First-principles data

Calculations on hexagonal W4AlC3 (P6_3/mmc, #194) with DFT (PBE) yield a density of 13.54 g/cm³, a mean distance to the nearest neighbour of 2.223 Å, a lattice constant a of 3.113 Å, a lattice constant c of 23.33 Å and a mean distance from the W site to its first shell of neighbours of 2.165 Å.

Calculations on rhombohedral CoNi2Cu2 (R3m, #160) (-0.75% (0001) biaxial strain) with DFT (PBEsol) yield a density of states within about 0.2 eV of the Fermi level of 0.941 states/eV per atom, a spin polarisation near the Fermi level of -51.57 %, a largest spin moment on one atom of 1.616 μB, an energy relative to the unstrained cell of 1.601 meV/atom and a mean in-plane stress, positive in tension of -3.345 GPa.

As measured, unstrained WMoS4 (alloy, P63/mmc) has a band gap of 1.4 eV (photoluminescence at ambient conditions). Calculations on hexagonal WMoS4 (P-6m2, #187) (-1% [1-100] uniaxial strain) with GW (G0W0@PBE) yield a theoretical band gap of 1.30 eV.

In experiments on unstrained Si3N4 (P31c), the optical gap is 5.6 eV (powder, diffuse reflectance edge). Calculations on α-Si3N4 (P31c, #159) (-1.5% [11-20] uniaxial strain) with HSE06@PBE yield a theoretical band gap of 6.19 eV.

With r2SCAN meta-GGA, we obtain for trigonal TiHfNbN3 (P3m1, #156) an energy of formation of -1.71 eV/atom.

With r2SCAN meta-GGA, we obtain for orthorhombic NiTaO4 (Cmmm, #65) (remark: doubtful: it includes the strain energy of another functional's geometry) an energy of formation of -2.17 eV/atom.

Calculations on tetragonal Sr2CoVO6 (P4/mmm, #123) (4 GPa) with DFT (PBE) (remark: doubtful) yield a largest spin moment on one atom of 1.481 μB.

With HSE06 hybrid DFT, we obtain for tetragonal ScPb2SbO6 (P4/mmm, #123) (4 GPa) a theoretical band gap of 3.37 eV.

With PBE+D3(BJ), we obtain for monoclinic In4S3Te3 (Cm, #8) ((100) biaxial strain, ε∥ = -3%, ε⊥ = 0) a mean distance to the nearest neighbour of 2.602 Å, a shortest distance from S to its first shell of neighbours of 2.450 Å and a longest distance from S to its first shell of neighbours of 2.681 Å.

Calculations on triclinic Sn6Pb5Si (P1, #1) with r²SCAN+SOC yield a density of states within about 0.4 eV of the Fermi level of 0.156 states/eV per atom.

Calculations on tetragonal Pb4S3Se (I4/mmm, #139) with SevenNet-0 (machine-learned potential) yield an energy of formation of -0.55 eV/atom.

As measured, unstrained CuSe (P63/mmc) has a volume of 19.31 Å³/atom (diffraction). With DFT (PBE), we obtain for beta-CuSe (+0.75% [001] uniaxial strain) a volume of 20.4 Å³/atom.

Calculations on orthorhombic SrHgPBr (Pmm2, #25) (+1% [001] uniaxial strain) with DFT (PBE) yield a longest distance from Sr to its first shell of neighbours of 3.251 Å.

With DFT-LDA, we obtain for InVTe3 (P3m1) (+2% biaxial strain in the (0001) plane) a density of states within about 0.2 eV of the Fermi level of 0.684 states/eV per atom, a spin polarisation near the Fermi level of 94.45 % and a largest spin moment on one atom of 1.967 μB.

Calculations on Ba2MnSnO6 (P-3m1) (+1% uniaxial strain along [0001]) with DFT (PBE) yield a lattice constant a of 5.891 Å, a lattice constant c of 5.326 Å, a density of 5.647 g/cm³, a mean distance to the nearest neighbour of 2.140 Å, a shortest distance from Sn to its first shell of neighbours of 2.112 Å and a longest distance from Sn to its first shell of neighbours of 2.112 Å.

With SevenNet-0 (machine-learned potential), we obtain for tetragonal Sr3Ru2O7 (-4.5% [110] uniaxial strain) an energy relative to the unstrained cell of 10.81 meV/atom and a uniaxial stress, positive in tension of -5.785 GPa.